Compound & Space group & System & Method & Remark & Result & measured \\
\hline
B$_{2}$NP & R3m, no. 160 & (10$\bar{1}$0) biaxial strain, ε = +3% & HSE06 & - & mean atomic volume 9.1 A^3/atom & - \\
ScIn$_{2}$GaN$_{4}$ & C2/m, no. 12 & biaxially strained by +3% in the (010) plane, cell otherwise fixed & r2SCAN & - & half-trace of the in-plane stress tensor (compression negative) 11.96 GPa & - \\
Sc$_{2}$NiP & Amm2, no. 38 & - & HSE06 & without LO-TO splitting & highest-frequency Γ mode without LO–TO splitting 329 cm⁻¹ & - \\
La4SnSe3 & I4/mmm & - & r2SCAN & - & theoretical energy gap 0.00 eV & - \\
cobalt metaborate (CoB$_{2}$O$_{4}$) & C2/c, no. 15 & - & HISS & not the ground state & theoretical energy gap 5.53 eV & - \\
Sr$_{2}$CdBi$_{2}$ & Cmc2$_{1}$, no. 36 & - & r2SCAN & - & theoretical direct gap E$_{g}$,dir 0.412 eV & - \\
IrAsTe & P2$_{1}$3, no. 198 & - & r2SCAN & without LO-TO splitting & highest-frequency Γ mode without LO–TO splitting 251 cm⁻¹ & - \\
MnFeAl2 & P4/mmm & +2% biaxial strain in the (100) plane, other dimensions held & HSE06 & - & theoretical energy gap 0.00 eV & - \\
VCrC & P3m1 & - & PBEsol & - & bulk modulus 250 GPa & - \\
YCu2Si & P63/mmc & - & HSE06 & - & mean atomic volume 16.7 A^3/atom & - \\
TiCoPtCu & F$\bar{4}$3m, no. 216 & - & r2SCAN & - & mean atomic volume 13.0 A^3/atom & - \\
RbAu$_{5}$ & P6/mmm, no. 191 & - & rev-vdW-DF2 & - & mean atomic volume 22.1 A^3/atom & volume 21.30 Å³/atom (diffraction) \\